Compound	Space group	System	Functional	V/N [A^3/atom]	measured
HgAg6Cl8	Fm-3m	-	PET-OMat-S (machine-learned potential)	23.6	-
TiAl2	Cmmm	+2.4% uniaxial strain along [100]	MEAM (force field)	16.6	unstrained TiAl2 (Cmmm): volume 16.09 Å³/atom (diffraction)
monoclinic Ni5Pd3Si8	Cm	+1.5% uniaxial strain along [001]	LDA	12.7	-
C2Ti3 MXene	P6_3/mmc	-	PET-MAD-S 1.6 (machine-learned potential)	12.4	-
rhombohedral N2ScY	R-3m	-	PET-MAD-S 1.6 (machine-learned potential)	13.0	-
trigonal C6Hf3Nb2Ta	P-3m1	-1.2% biaxial strain in the (11-20) plane	PBE	11.6	-
trigonal GaInN3Sc	P3m1	-	PBEsol	11.1	-
SrTiO3	Imma	-1.6% biaxial strain in the (001) plane	MACE-MPA-0 (machine-learned potential)	12.0	unstrained SrTiO3 (Pm-3m): volume 11.85 Å³/atom (diffraction)
WPtS4	P-6m2	-	r2SCAN+D3(BJ)	18.7	-
tetragonal Al3As2Sb	I-4m2	+2% biaxial strain in the (001) plane	PBE	26.1	-
CdNiO2	R-3m	-1.2% biaxial strain in the (0001) plane	PET-OMat-S (machine-learned potential)	11.2	-
diamond-cubic Ge	Fd-3m	-	GFN1-xTB (tight binding)	24.4	volume 22.64 Å³/atom (298 K, diffraction)
HfN	P-6m2	-	PET-MAD-S 1.6 (machine-learned potential)	11.8	HfN (Fm-3m): volume 11.53 Å³/atom (diffraction)
tetragonal As4Ga5P	I-4	+1.5% biaxial strain in the (001) plane	PBE	23.5	-
rhombohedral Al2AsP	R3m	-0.5% uniaxial strain along [1-100]	GFN1-xTB (tight binding)	21.4	-
tetragonal Se4TiZr	P-4m2	at 3 GPa	PET-OMAD-S (machine-learned potential)	21.2	Se4TiZr (P2/m) at ambient pressure: volume 23.13 Å³/atom (diffraction)
rhombohedral CdHgTe2	R-3m	-	LDA	26.7	-
trigonal CdClHgSb	P3m1	-	PBE	35.9	-
trigonal Ge3Sn	P3m1	+0.5% biaxial strain in the (11-20) plane	GFN1-xTB (tight binding)	26.3	-
Pt4SiGe3	Pm	-	PET-OMAD-S (machine-learned potential)	15.8	-
half-Heusler NiSiTi	-	-	LAK	14.6	NiSiTi (Pnma): volume 13.19 Å³/atom (diffraction)
rhombohedral Ag3AuIn	R3m	+1.5% biaxial strain in the (0001) plane	r2SCAN	18.9	-
orthorhombic Nb2O5	Cmmm	+0.8% uniaxial strain along [100]	PBE	14.2	unstrained Nb2O5 (C2/c): volume 11.91 Å³/atom (diffraction)
2H-CuGaO2	P63/mmc	-0.5% biaxial strain in the (0001) plane	PET-OMAD-S (machine-learned potential)	10.8	unstrained CuGaO2 (R-3m): volume 11.32 Å³/atom (diffraction)
HfO2	P42/nmc	-3.6% biaxial strain in the (001) plane	MACE-MPA-0 (machine-learned potential)	10.6	unstrained HfO2 (P21/c): volume 11.53 Å³/atom (diffraction)
orthorhombic Ge2HfNbO8	C222	-	PET-OMat-S (machine-learned potential)	12.7	-
CsCdClI2	Pmmm	-1% biaxial strain in the (010) plane	PET-MAD-S 1.6 (machine-learned potential)	36.8	-
monoclinic LaNb2O8Y	C2	-1.5% uniaxial strain along [010]	MACE-MPA-0 (machine-learned potential)	13.5	-
zincblende AlP	-	-	LDA	20.1	-
orthorhombic Ba3O9SnTi2	Cmmm	-0.75% biaxial strain in the (010) plane	SevenNet-0 (machine-learned potential)	13.5	-
hexagonal HfN2W	P-6m2	at 7.5 GPa	LAK	10.8	-
monoclinic Hf2O8TiZr	P2	-	MACE-MPA-0 (machine-learned potential)	13.8	-